r2SCAN meta-GGA run on Cu2Se5Sr2Ti [C2/m] finished: a-axis lattice constant = 13.42 Å, b-axis length = 3.991 Å, c-axis length = 9.539 Å, calculated density = 5.392 g cm⁻³, avg. NN distance rNN = 2.549 Å, interaxial angle β in the conventional cell = 116.1 deg
HSE06 hybrid DFT run on tetragonal perovskite strontium hafnium oxide, uniaxially strained by -0.75% along [110] finished: a-axis lattice constant = 5.712 Å, c-axis length = 8.268 Å, calculated density = 7.734 g cm⁻³, avg. NN distance rNN = 2.172 Å, distance from hafnium to the closest atom in its first coordination shell = 2.056 Å, longest Hf–neighbour distance in the first coordination sphere = 2.070 Å [observed: unstrained SrHfO3 (perovskite): density = 7.74 g/cm³ (from unit-cell volume)]
DFT (PBEsol) run on AgIn2NiPd2 [P3m1] finished: a-axis lattice constant = 4.462 Å, c-axis length = 5.528 Å, calculated density = 10.61 g cm⁻³, avg. NN distance rNN = 2.673 Å
r2SCAN meta-GGA run on Ir5Sc4Y [P4/mmm], under biaxial strain of +1.6% in the (001) plane (remark: doubtful: the k-mesh, or the interpolation on it, may be too coarse) finished: a-axis lattice constant = 3.229 Å, c-axis length = 16.88 Å, distance from yttrium to the closest atom in its first coordination shell = 2.983 Å, longest Y–neighbour distance in the first coordination sphere = 3.502 Å, strain perpendicular to the (001) plane = -1.163 %
HSE06+D3 run on C6H8O5 [P2/c], under 1 GPa pressure finished: a-axis lattice constant = 13.17 Å, b-axis length = 3.513 Å, c-axis length = 16.54 Å, calculated density = 1.778 g cm⁻³, avg. NN distance rNN = 1.087 Å, distance from carbon to the closest atom in its first coordination shell = 1.079 Å [observed: C6H8O5 (P2/c): a = 13.487 Å (single crystal, 203 K, single-crystal X-ray diffraction, on the paper's own axes)]
HSE06+D3 run on C7H4Cl2O [P21], under biaxial strain of +1.5% in the (001) plane finished: a-axis lattice constant = 3.959 Å, b-axis length = 15.12 Å, c-axis length = 6.115 Å, calculated density = 1.588 g cm⁻³, avg. NN distance rNN = 1.250 Å, distance from hydrogen to the closest atom in its first coordination shell = 1.081 Å [observed: C7H4Cl2O (P21): a = 3.809, b = 14.889, c = 6.201 Å (single crystal, 120 K, single-crystal X-ray diffraction, on the paper's own axes)]
HSE06+D3 run on As2S2Se [R3m], -1% biaxial strain in the (0001) plane finished: a-axis lattice constant = 3.599 Å, c-axis length = 27.77 Å, calculated density = 4.684 g cm⁻³, avg. NN distance rNN = 2.540 Å, distance from selenium to the closest atom in its first coordination shell = 2.558 Å, longest Se–neighbour distance in the first coordination sphere = 2.558 Å
DFT (PBEsol) run on Al3Co4Ta [I4/mmm] finished: a-axis lattice constant = 4.085 Å, c-axis length = 11.55 Å, calculated density = 8.574 g cm⁻³, avg. NN distance rNN = 2.483 Å
rev-vdW-DF2 run on Te6TiZr2 [C2/m] finished: a-axis lattice constant = 14.89 Å, b-axis length = 3.872 Å, c-axis length = 9.427 Å, calculated density = 6.390 g cm⁻³, avg. NN distance rNN = 2.838 Å, interaxial angle β in the conventional cell = 107.7 deg
r2SCAN meta-GGA run on Mo2Nb2TaW6 [Cm] finished: a-axis lattice constant = 16.31 Å, b-axis length = 3.188 Å, c-axis length = 7.163 Å, calculated density = 15.37 g cm⁻³, avg. NN distance rNN = 2.745 Å, interaxial angle β in the conventional cell = 105.4 deg
r2SCAN meta-GGA run on YbPt5 [P6/mmm], +0.8% uniaxial strain along [0001] finished: a-axis lattice constant = 5.305 Å, c-axis length = 4.427 Å, calculated density = 17.68 g cm⁻³, avg. NN distance rNN = 2.734 Å, distance from platinum to the closest atom in its first coordination shell = 2.652 Å, longest Pt–neighbour distance in the first coordination sphere = 2.691 Å
HSE06 hybrid DFT run on ScAl2Ga2N5 [I-4m2] finished: a-axis lattice constant = 3.191 Å, c-axis length = 22.67 Å, calculated density = 4.437 g cm⁻³, avg. NN distance rNN = 1.937 Å, distance from scandium to the closest atom in its first coordination shell = 2.068 Å, longest Sc–neighbour distance in the first coordination sphere = 2.068 Å
r2SCAN meta-GGA run on C3SiZr8 [R-3m], under 8 GPa pressure finished: a-axis lattice constant = 6.610 Å, c-axis length = 16.87 Å, calculated density = 6.194 g cm⁻³, avg. NN distance rNN = 2.298 Å, distance from zirconium to the closest atom in its first coordination shell = 2.273 Å, longest Zr–neighbour distance in the first coordination sphere = 2.493 Å
DFT (PBEsol) run on MnPt7 [Cmmm], under biaxial strain of +1.5% in the (001) plane finished: a-axis lattice constant = 5.561 Å, b-axis length = 11.25 Å, c-axis length = 3.817 Å, calculated density = 19.76 g cm⁻³, avg. NN distance rNN = 2.725 Å, distance from platinum to the closest atom in its first coordination shell = 2.722 Å
rev-vdW-DF2 run on AsCl2F [Cm], under 4 GPa pressure finished: a-axis lattice constant = 5.633 Å, b-axis length = 9.998 Å, c-axis length = 3.819 Å, calculated density = 3.362 g cm⁻³, avg. NN distance rNN = 2.055 Å, distance from chlorine to the closest atom in its first coordination shell = 2.271 Å
r2SCAN meta-GGA run on PdY8 [P-62m], under biaxial strain of -2.4% in the (0001) plane finished: a-axis lattice constant = 8.987 Å, c-axis length = 3.814 Å, calculated density = 5.090 g cm⁻³, avg. NN distance rNN = 3.158 Å, distance from yttrium to the closest atom in its first coordination shell = 2.909 Å, longest Y–neighbour distance in the first coordination sphere = 3.814 Å
r2SCAN meta-GGA run on Ga2Al2N3P [Cm] finished: a-axis lattice constant = 12.30 Å, b-axis length = 3.317 Å, c-axis length = 5.738 Å, calculated density = 4.259 g cm⁻³, avg. NN distance rNN = 1.979 Å, interaxial angle β in the conventional cell = 117.4 deg
DFT (PBEsol) run on MgFe2B2 [I4/mmm] finished: a-axis lattice constant = 3.365 Å, c-axis length = 8.629 Å, calculated density = 5.358 g cm⁻³, avg. NN distance rNN = 2.075 Å
DFT (PBEsol) run on CeCuHf2N4 [Cmcm], +2.4% biaxial strain in the (001) plane finished: a-axis lattice constant = 3.316 Å, b-axis length = 11.01 Å, c-axis length = 10.85 Å, calculated density = 10.34 g cm⁻³, avg. NN distance rNN = 2.091 Å, distance from hafnium to the closest atom in its first coordination shell = 2.097 Å
r2SCAN meta-GGA run on Sc3Sb2Te [P63/mmc] finished: a-axis lattice constant = 4.174 Å, c-axis length = 20.39 Å, calculated density = 5.462 g cm⁻³, avg. NN distance rNN = 2.916 Å
r2SCAN+rVV10 run on Ni5GaSe2 [I4/mmm] finished: a-axis lattice constant = 3.549 Å, c-axis length = 18.30 Å, calculated density = 7.508 g cm⁻³, avg. NN distance rNN = 2.353 Å, distance from gallium to the closest atom in its first coordination shell = 2.502 Å, longest Ga–neighbour distance in the first coordination sphere = 2.509 Å
r2SCAN meta-GGA run on Si8Ti5Zr3 [Pm] finished: a-axis lattice constant = 6.707 Å, b-axis length = 3.696 Å, c-axis length = 10.26 Å, calculated density = 4.816 g cm⁻³, avg. NN distance rNN = 2.520 Å, interaxial angle β in the conventional cell = 90.41 deg
r2SCAN+rVV10 run on InS2Sb [R3m] finished: a-axis lattice constant = 3.900 Å, c-axis length = 23.32 Å, calculated density = 4.876 g cm⁻³, avg. NN distance rNN = 2.773 Å
HSE06 hybrid DFT run on beta-CCuNS [R3m], uniaxially strained by +1.6% along [11-20] finished: a-axis lattice constant = 3.893 Å, c-axis length = 16.41 Å, calculated density = 2.786 g cm⁻³, avg. NN distance rNN = 1.477 Å, distance from sulfur to the closest atom in its first coordination shell = 1.657 Å, longest S–neighbour distance in the first coordination sphere = 1.657 Å [observed: unstrained CCuNS (3-layer polytype, R3m): a = 3.857, c = 16.449 Å (powder X-ray diffraction); unstrained CCuNS (phase not stated): density = 2843 kg/m³, or 2.843 g/cm³ (298 K)]
r2SCAN meta-GGA run on Ga3PBi2 [P4/mmm] finished: a-axis lattice constant = 3.407 Å, c-axis length = 11.64 Å, calculated density = 8.088 g cm⁻³, avg. NN distance rNN = 2.956 Å
DFT (PBEsol) run on BST 50/50 [P4mm], under biaxial strain of -0.8% in the (001) plane finished: a-axis lattice constant = 3.897 Å, c-axis length = 7.998 Å, calculated density = 5.696 g cm⁻³, avg. NN distance rNN = 2.069 Å, distance from titanium to the closest atom in its first coordination shell = 1.838 Å, longest Ti–neighbour distance in the first coordination sphere = 2.201 Å
HSE06 hybrid DFT run on spinel cadmium indium oxide, under 4 GPa pressure finished: a-axis lattice constant = 9.132 Å, calculated density = 7.082 g cm⁻³, avg. NN distance rNN = 2.172 Å [observed: CdIn2O4 (spinel, Fd-3m) at ambient pressure: a = 9.167 Å, density = 6.92 g/cm³ (powder)]
r2SCAN meta-GGA run on B19 NbPt finished: a-axis lattice constant = 4.625 Å, b-axis length = 2.789 Å, c-axis length = 5.030 Å, calculated density = 14.74 g cm⁻³, avg. NN distance rNN = 2.789 Å, distance from platinum to the closest atom in its first coordination shell = 2.789 Å
r2SCAN meta-GGA run on Co2GaHf2InIr2 [P-4m2], under biaxial strain of -1% in the (001) plane finished: a-axis lattice constant = 4.528 Å, c-axis length = 5.976 Å, calculated density = 14.15 g cm⁻³, avg. NN distance rNN = 2.684 Å, distance from iridium to the closest atom in its first coordination shell = 2.698 Å, longest Ir–neighbour distance in the first coordination sphere = 3.203 Å
HSE06 hybrid DFT run on BiCuO2 [P63/mmc] finished: a-axis lattice constant = 3.701 Å, c-axis length = 11.60 Å, calculated density = 7.349 g cm⁻³, avg. NN distance rNN = 1.964 Å
r2SCAN meta-GGA run on Ni3Rh4 [Cm], under 5 GPa pressure finished: a-axis lattice constant = 8.259 Å, b-axis length = 3.651 Å, c-axis length = 5.790 Å, calculated density = 11.29 g cm⁻³, avg. NN distance rNN = 2.543 Å, distance from nickel to the closest atom in its first coordination shell = 2.518 Å
r2SCAN+rVV10 run on NiSbSe4 [C2/m], under 1 GPa pressure finished: a-axis lattice constant = 11.49 Å, b-axis length = 3.670 Å, c-axis length = 6.320 Å, calculated density = 6.292 g cm⁻³, avg. NN distance rNN = 2.469 Å, distance from selenium to the closest atom in its first coordination shell = 2.414 Å